Computed values

compound  space group  case  theory  calculated electronic band gap [eV]  lab value
monoclinic Co₄CuAgAl₄  Pm  -  optB86b-vdW  0.00  -
Mg2H2O3  P-3m1  -2% uniaxial strain along [11-20]  r²SCAN+D3(BJ)  4.88  -
rhombohedral cadmium hafnate  R-3  ε_biax = +1.6% in the (10-10) plane  DFT-HSE06  4.41  -
hexagonal WSSe  P-6m2  [1-100], [0001] shear strain component = +3.6%  r²SCAN-L  0.91  WSSe (P3m1): optical gap = 1.89 eV (film, 1 layer, 4 K, reflectance contrast and photoluminescence)
tetragonal ordered Mg₀.₂Hg₀.₈Te  I-4m2  -  DFT-HSE06  0.45  -
tetragonal Sr₂Ga₃Al₄Si  P-4m2  -  LDA (VWN)  0.00  -
Sr4ZrPb3O12  P-1  -1.6% biaxial strain in the (010) plane  DFT-HSE06  2.42  -
beta-germanium(IV) nitride  -  pressurized to 5 GPa  DFT-r2SCAN  2.94  -
tetragonal scheelite bismuth orthovanadate  -  -  optB88-vdW  2.17  -
Mg2ZnCdO4  I-4  -  DFT-r2SCAN  2.03  -
Pb7Si3C4  R3m  -  GAM  0.00  -
orthorhombic In₂AlBAs₄  Amm2  -  DFT-PBEsol  0.00  -
trigonal TaPt₂SSe₅  P3m1  ε_biax = -1.6% in the (0001) plane  HSE12+SOC  0.00  -
orthorhombic W₃Ir₅  Amm2  -  DFT-HSE06  0.00  -
tetragonal MgGa₂SiN₄  I-42m  pressurized to 3 GPa  evGW0@r²SCAN  4.93  -
rhombohedral ordered GaP₀.₈Sb₀.₂  R3m  -  DFT-PBEsol  0.00  -
rhombohedral ordered In₀.₈Ga₀.₂P  R3m  constrained to the In₄GaAs₅ lattice  revTPSS  0.15  unstrained In0.8Ga0.2P (alloy, F-43m): band gap = 1.54 eV (single crystal, 300 K, direct, absorption)
orthorhombic Ca₄Bi₆O₁₃  Amm2  pressurized to 15 GPa  DD-r²SCANH  3.25  Ca4Bi6O13 (Amm2) at ambient pressure: band gap = 2.82 eV (powder, diffuse reflectance)
rhombohedral CsScS₂  R3m  -  HISS  3.21  -
triclinic HgTlAlSeTe₃  P1  -  rev-vdW-DF2  0.23  -
orthorhombic Li₆BiSb  Pmmn  superlattice period 2 + 2  GW (G₀W₀@PBEsol)  1.05  -
211 MAX phase Ta₂AlC  -  -3% (11-20) biaxial strain, out-of-plane dimension fixed  DFT-HSE06  0.00  unstrained Ta2AlC (211 MAX phase, P63/mmc): band gap = 0 eV (a metal, no gap)
tetragonal Cu₂AuIn  P4/mmm  -  rev-vdW-DF2  0.00  -
tetragonal Be₂Hg₂ZnS₅  I-4m2  ε_[110] = -1.2%, uniaxial  DFT-PBEsol  0.98  -
rhombohedral Ga₇N₂P₂As₃  R3m  ε_biax = +1.5% in the (0001) plane  r²SCAN+rVV10  0.00  -
tetragonal ordered Sc₀.₅Al₀.₅N  I4₁/amd  -  DFT-HSE06  2.11  -
tetragonal zinc tantalate  P4₂/mnm  ε_[001] = +1.5%, uniaxial  AM05  2.74  unstrained ZnTa2O6 (Pbcn): band gap = 4.36 eV
tetragonal Nb₂VCuAu  I4mm  -  DFT (LDA)  0.00  -
Sc4PdPt3Zn2  Cm  -  HISS  0.00  -
Zr2P2O  C2/m  -2% biaxial strain in the (100) plane  DFT-HSE06  0.00  -
monoclinic Rh₃PtGa₂  P2/m  ε_biax = +2% in the (001) plane  HISS  0.00  -
tetragonal Y₃Ag₂In  P4/mmm  -  optB88-vdW  0.00  -